Calculated properties

We ran HLE17 on HgCdBe2Te4 (I-4, no. 82) (remark: doubtful) and found that its mean electron mass is 0.20 m_e.

When aluminum tantalate (AlTaO4) (I4_1md, no. 109) is calculated with GGA-PBEsol, the lowest optical phonon at the zone centre (negative if imaginary) is 96.68 cm⁻¹, the mean electronic relative permittivity is 4.707, the long-wavelength refractive index (mean over directions) is 2.170 and the birefringence (extraordinary less ordinary index) is 0.028.

We ran PBEsol+SOC on WSTe (C2/m, no. 12) and found that its density of states within about 0.2 eV of the Fermi level is 0.311 states/eV per atom.

We ran GW (G₀W₀@r2SCAN) on CdMgSSe (P3m1, no. 156) (ε_biax = +2% in the (0001) plane) and found that its computed smallest direct gap is 2.579 eV.

We ran r2SCAN+D3(BJ)-ATM on Ga2Se2S (Cm, no. 8) and found that its hole mass (harmonic mean over directions) is 0.590 m_e and its energy of mixing from Ga2S3 and Ga2Se3 in the Cmc21 structure is 12.07 meV/atom.

We ran rVV10 on PtTi2SSe5 (P3m1, no. 156) (under 4 GPa) and found that its computed band gap is 0.00 eV.

When SnAg4Sb (P4/mmm, no. 123) is calculated with GGA-PBEsol, the energy of formation is 0.04 eV/atom.

We ran r2SCAN+SOC on Al4Sb3As (R-3m, no. 166) (under 1.5 GPa) and found that its volume is 21.7 Å³/atom.

When PbAlO3 (P-31m, no. 162) is calculated with r2SCAN meta-GGA, the volume is 14.9 Å³/atom.

When cobalt hexafluorozirconate (CoZrF6) (R-3, no. 148) is calculated with HSE06 hybrid DFT, the volume is 16.5 Å³/atom. Measurements on it find a volume of 15.07 Å³/atom (diffraction).

When AlGa2ZnBa (I-4m2, no. 119) is calculated with PET-MAD-S 1.6 (machine-learned potential), the volume is 22.2 Å³/atom.

We ran GGA-PBEsol on ScAsSSe3 (P1, no. 1) and found that its lowest optical phonon at the zone centre (negative if imaginary) is 35.10 cm⁻¹.

We ran HSE06 hybrid DFT on AlGa2ScN4 (P2/m, no. 10) (in the ScIn2AlN4 lattice) and found that its computed smallest direct gap is 2.097 eV.

When AlIn4Sb4As (Imm2, no. 44) is calculated with GGA-PBEsol, the shear modulus (Hill average) is 22.57 GPa, the Young's modulus (Hill average) is 58.32 GPa, the Poisson's ratio (Hill average) is 0.292, the Vickers hardness (empirical estimate) is 3.408 GPa, the longitudinal speed of sound in a polycrystal is 3.761 km/s and the transverse speed of sound in a polycrystal is 2.038 km/s.

When Sr2IrZn (Cm) is calculated with SCAN+rVV10, the density of states within about 0.4 eV of the Fermi level is 0.555 states/eV per atom.

When Ti2HfSiC4 (P3m1, no. 156) is calculated with PET-OMat-S (machine-learned potential), the energy of formation is -0.18 eV/atom.